Crystal  Symmetry  Functional  Remark  Predicted energy of the 5d–4f luminescence of Ce³⁺ [eV]
KLuZnSe3  Cmcm  an estimate of Ce³⁺'s light (r2SCAN+U ΔSCF and a learned potential's force constants, scaled to measurement)  -  2.66
La2SF4  R-3m  an estimate of Ce³⁺'s light (r2SCAN+U ΔSCF and a learned potential's force constants, scaled to measurement)  -  4.05
CaAlO(BO3)  Ccc2  an estimate of Ce³⁺'s light (r2SCAN+U ΔSCF and a learned potential's force constants, scaled to measurement)  -  3.53
BaSiF6  R-3m  an estimate of Ce³⁺'s light (PBEsol ΔSCF and a learned potential's force constants, scaled to measurement)  -  5.29
KNa2GdBr6  P21  an estimate of Ce³⁺'s light (r2SCAN+U ΔSCF and a learned potential's force constants, scaled to measurement)  -  3.41
Ba2ZnF6  I4/mmm  an estimate of Ce³⁺'s light (r2SCAN+U ΔSCF and a learned potential's force constants, scaled to measurement)  -  3.58
La9Al5Se21  R3  an estimate of Ce³⁺'s light (PBEsol ΔSCF and a learned potential's force constants, scaled to measurement)  -  2.75
SrSiF6  R-3  an estimate of Ce³⁺'s light (r2SCAN+U ΔSCF and a learned potential's force constants, scaled to measurement)  -  4.45
Rb2CaH4  I4/mmm  an estimate of Ce³⁺'s light (PBEsol ΔSCF and a learned potential's force constants, scaled to measurement)  -  1.99
La2SiO4Se  Pbcm  an estimate of Ce³⁺'s light (r2SCAN+U ΔSCF and a learned potential's force constants, scaled to measurement)  -  3.42
aragonite-type SrCO3  -  an estimate of Ce³⁺'s light (PBEsol ΔSCF and a learned potential's force constants, scaled to measurement)  -  3.36
Sr4ZrO6  R-3c  an estimate of Ce³⁺'s light (r2SCAN+U ΔSCF and a learned potential's force constants, scaled to measurement)  -  1.89
Tl3GdI6  C2  an estimate of Ce³⁺'s light (r2SCAN+U ΔSCF and a learned potential's force constants, scaled to measurement)  -  3.13
Sr3La4O9  Cc  an estimate of Ce³⁺'s light (PBEsol ΔSCF and a learned potential's force constants, scaled to measurement)  -  2.28
La2Al4O9  Pbam  an estimate of Ce³⁺'s light (r2SCAN+U ΔSCF and a learned potential's force constants, scaled to measurement)  in a strongly distorted host  2.85
Ca2SeCl2  P-3m1  an estimate of Ce³⁺'s light (PBEsol ΔSCF and a learned potential's force constants, scaled to measurement)  -  3.07